MgGeF$_6$ (magnesium hexafluorogermanate) in P$\bar{3}$1c, no. 163 | BEEF-vdW (remark: doubtful: it includes the strain energy of another functional's geometry) | formation energy: -2.93 eV per atom
AgAlSiO4 in I-4 | DFT (r2SCAN) | formation energy: -2.48 eV per atom
NbLaCa$_2$O$_6$ in P2$_1$/c, no. 14, uniaxial [001] strain of +1%, laterally clamped | DFT-PBEsol | energy relative to the unstrained cell: 0.600 meV/atom | uniaxial stress, positive in tension: 1.784 GPa
Pt$_2$Hf$_2$Se$_7$Te in P3m1, no. 156 | MS0 | computed band gap: 0.00 eV
CdPb$_4$S$_4$Te in I4/m, no. 87, +1% strain applied along the [100] axis | DFT-PBEsol | computed band gap: 0.45 eV
rock-salt SnS in Fm-3m, at 4.5 GPa | revTPSS | volume: 22.7 Å³ per atom [experiment: SnS (Fm-3m) at ambient pressure: volume = 24.39 Å³/atom (diffraction)]
MgHg$_3$CdSe$_5$ in C222, no. 21 | DFT (r2SCAN) | formation energy: -0.58 eV per atom
C$_4$H$_7$N$_3$Te$_2$ in P2$_1$/c, no. 14 | r²SCAN+D3(BJ) (remark: doubtful: the cells may differ in a second way, such as a distortion that only some of them made, so their differences needn't come from the stated change) | volume: 13.3 Å³ per atom
rock-salt tantalum carbide in Fm$\bar{3}$m, no. 225, +1.6% (001) biaxial strain | DFT (r2SCAN) (remark: doubtful) | energy relative to the unstrained cell: 14.41 meV/atom
Cr2GaN in R3m, spins ferromagnetic | PBEsol+SOC | net magnetic moment: 0.15 μB per atom
CaZnTi4O8 in Amm2 | r²SCAN+D3(BJ) | volume: 10.1 Å³ per atom
Pb3Cu2SSe4 in R3m | PET-OMat-S (machine-learned potential) | lowest optical phonon at the zone centre (negative if imaginary): -34.07 cm⁻¹
PtSn$_2$ZrSe$_8$ in P2/m, no. 10 | HSE06+D3 | volume: 25.8 Å³ per atom
Al$_8$Ni$_2$Rh$_4$IrAg in Imm2, no. 44 | vdW-DF-cx | density of states within about 0.4 eV of the Fermi level: 0.434 states/eV per atom
C$_{30}$H$_{15}$IN$_9$ in P1, no. 1, P = 3 GPa | r²SCAN+D3(BJ) (remark: doubtful: the cell isn't fully relaxed) | net magnetic moment: 0.02 μB per atom
Ti2CdI4 in C2/m | DFT (r2SCAN) | volume: 35.6 Å³ per atom